First-principles data

6H-Ta₂Ba₄O₉ (P6₃/m, hexagonal), at a pressure of 8 GPa
functional: DFT-PBEsol
m_e*: 1.08 m0

Hf3Co2Li3 (P-62m)
functional: SevenNet-0 (machine-learned potential)
remark: doubtful: it relaxed to a cell whose proportions differ from the given one's by over 8%
bulk elastic modulus: 84 GPa

cubic strontium titanate, biaxially strained by -1.2% in the (111) plane
functional: SevenNet-l3i5 (machine-learned potential)
strain energy: 3.706 meV per atom
mean biaxial stress (tension positive): -4.091 GPa

Mg₃BaGe₈O₂₀ (Pm, monoclinic)
functional: rigid-ion Morse (force field)
V/N: 11.0 Å^3/atom

antimony trifluoride (P6₃/mmc, hexagonal)
functional: PET-OMat-S (machine-learned potential)
V/N: 12.6 Å^3/atom
measured: SbF3 (Ama2): volume 16.76 Å³/atom (diffraction)

InCu₂Gd₂ (P4/mbm, tetragonal)
functional: DFT-r2SCAN
V/N: 21.6 Å^3/atom

WMo₃Ni₄O₁₆ (C2, monoclinic)
functional: HSE12
highest spin magnetic moment among all atomic sites: 1.749 μ_B

Mo3RuIrPt (Amm2)
functional: PET-OMAD-S (machine-learned potential)
V/N: 14.6 Å^3/atom